When α-aluminium hydride (at p = 20 GPa) is calculated with PBEsol, the directionally averaged hole effective mass (harmonic mean) is 0.591 mₑ.
We ran r2SCAN on W2RuAg [P4/mmm, No. 123] and found that its volume per atom is 15.3 A^3/atom.
When SrCaAs4O8 [Cm, No. 8] is calculated with r2SCAN+D3(BJ), the volume per atom is 16.0 A^3/atom.
We ran SevenNet-0 (machine-learned potential) on LaSn2TaO6 [Fm-3m] and found that its frequency of the lowest Γ-point optical mode (negative values denote imaginary frequencies) is -228.1 1/cm.
When Ta5Cr2 [R-3m, No. 166] ((0001) in-plane biaxial strain of -0.75%) is calculated with optPBE-vdW, the volume per atom is 16.3 A^3/atom.
We ran PBEsol on Ag3HfF7 [Cm] (+1.2% uniaxial strain along [100]) and found that its calculated bandgap is 1.42 eV.
We ran PBEsol on Ca3Mg2Au2P4 [P-3m1, No. 164] (remark: without LO-TO splitting) and found that its maximum zone-center phonon frequency (no LO-TO splitting) is 324 1/cm.
When Cu2HgSiO4 [Pmn21, No. 31] (-0.75% uniaxial deformation along [010]) is calculated with HSE06, the calculated bandgap is 0.24 eV.
When NaSbS2 [C2/m] is calculated with r2SCAN, the volume per atom is 23.3 A^3/atom. Experimentally, NaSbS2 (P-1) has a volume of 23.95 Å³/atom (diffraction).
We ran PBEsol on Fe3Al2 [Fdd2, No. 43] and found that its heat of formation is -0.19 eV/atom.
When Pb2NbN3 [C2/c, No. 15] is calculated with HSE03, the calculated minimum direct band gap is 1.923 eV.
We ran r2SCAN+D3(BJ) on LuBiO4 [P21/c] (remark: doubtful) and found that its average high-frequency dielectric constant is 5.663 and its n_avg (long-wavelength limit, mean over directions) is 2.380.